{"formula": "SrFeC", "sg": "P4/nmm", "xc": "r2SCAN+rVV10", "volume per atom [Å^3/atom]": 18.1}
{"formula": "half-Heusler MnCoSb", "sg": "F-43m", "xc": "r2SCAN", "volume per atom [Å^3/atom]": 16.6}
{"formula": "Sc₂O₂Se", "sg": "P6₃/mmc", "xc": "r2SCAN", "volume per atom [Å^3/atom]": 14.3}
{"formula": "DyMnSi", "sg": "Pnma", "xc": "r2SCAN", "volume per atom [Å^3/atom]": 19.0}
{"formula": "VSnO₄", "sg": "P2/c", "xc": "HSE06", "volume per atom [Å^3/atom]": 10.7}
{"formula": "AlLiSe₂", "sg": "I4̄2d", "xc": "r2SCAN", "volume per atom [Å^3/atom]": 23.2}
{"formula": "CaMg3Si4O12", "sg": "C2", "xc": "r2SCAN", "volume per atom [Å^3/atom]": 10.8}
{"formula": "NbCa₃O₆", "sg": "R3̄", "xc": "r2SCAN", "volume per atom [Å^3/atom]": 14.3}
{"formula": "LaAuTe2", "sg": "P-421m", "case": "no spin", "xc": "r2SCAN", "volume per atom [Å^3/atom]": 32.5}
{"formula": "Hg₃Se₂Cl₂", "sg": "I2₁3", "observed": "volume = 26.56 Å³/atom (diffraction)", "xc": "r2SCAN+rVV10", "volume per atom [Å^3/atom]": 26.5}
{"formula": "YZrN2", "sg": "R-3m", "xc": "r2SCAN", "volume per atom [Å^3/atom]": 13.2}
{"formula": "Cd₂BaO₃", "sg": "Pmmn", "xc": "HSE06", "volume per atom [Å^3/atom]": 16.0}
{"formula": "TiScN₂", "sg": "R3̄m", "xc": "r2SCAN", "volume per atom [Å^3/atom]": 10.3}
{"formula": "NbVO4", "sg": "P21/c", "xc": "r2SCAN+U", "volume per atom [Å^3/atom]": 10.8}
{"formula": "MgCr2S4", "sg": "Fd-3m", "xc": "r2SCAN+rVV10", "volume per atom [Å^3/atom]": 18.7}
{"formula": "CrAgSe₂", "sg": "R3m", "observed": "volume = 20.74 Å³/atom (300 K, diffraction)", "xc": "r2SCAN+rVV10", "volume per atom [Å^3/atom]": 20.8}